Computed values

Li2 O6 Pb1 Te1 (R3) by GGA-PBE -> bulk modulus B0 101 GPa
Fe3 Mn3 Pb2 (P-6m2) by LDA -> enthalpy of formation 0.39 eV atom⁻¹
CCoTS (Fmm2) by mBJ -> maximum site-projected spin moment 2.380 μ_B
S4 Sn1 Zr1, 2D form by LDA -> enthalpy of formation -0.98 eV atom⁻¹
MoP (P-6m2), -2.4% biaxial strain in the (0001) plane, other dimensions held by LDA -> lowest ω_opt(Γ) (< 0 if imaginary) 444.5 cm⁻¹
orthorhombic tin monoselenide (Pnma) by LDA -> bulk modulus B0 38 GPa; vs observed: bulk modulus = 31.1 GPa (alpha-SnSe, GeS type, orthorhombic Pnma, synchrotron powder XRD in DAC)
O4 P1 Ta1 (Cmmm) by GGA-PBE -> calculated density 6.681 g cm⁻³, nearest-neighbor distance averaged over all atoms 2.002 Å, a-axis length 6.600 Å, lattice parameter b 6.796 Å, c 3.057 Å, mean distance d_avg of the 6 nearest atoms from the P site 2.036 Å
CuPt-type In0.5Ga0.5P, +1.5% biaxial strain in the (0001) plane by GFN1-xTB (tight binding) -> lowest ω_opt(Γ) (< 0 if imaginary) 55.06 cm⁻¹